Calculated properties

We ran revTPSS on quartz-type GaAsO₄ and found that its bulk modulus is 29 GPa. When Rb₂In₂(Te₄O₁₀)(TeO₃)₂ in P1̄ is calculated with optB88-vdW, the lattice constant a is 5.805 Å, the lattice constant b is 7.600 Å, the lattice constant c is 11.176 Å, the cell angle α is 80.16 degrees, the cell angle β is 89.23 degrees and the cell angle γ is 69.36 degrees. When CaBi2 in Cmcm is calculated with MS2, the volume is 30.2 Å³ per atom. Experimentally, it has a volume of 30.82 Å³/atom (diffraction). When alpha-CsCl in Pm3̄m is calculated with r2SCAN, the elastic constant C33 is 37.1 GPa, the elastic constant C44 is 9.0 GPa and the elastic constant C66 is 9.0 GPa. As measured, it has a C44 of 8.04 GPa (CsCl type, single crystal, 298 K). We ran r2SCAN on SeCl4 in C2/c and found that its volume is 28.8 Å³ per atom. In the lab, it shows a volume of 27.18 Å³/atom (diffraction). We ran r2SCAN+rVV10 on Ti₂GaN MAX phase and found that its volume is 12.8 Å³ per atom. When inverse spinel CoGa₂O₄ in Imma is calculated with optB88-vdW, the spin moment of Co is 2.45 μB. We ran r2SCAN on rock-salt LiBr and found that its cohesive energy is 3.19 eV per atom. In the lab, LiBr (Fm-3m) shows a cohesive energy of 149.7 kcal/mol, or 3.246 eV per atom (298 K).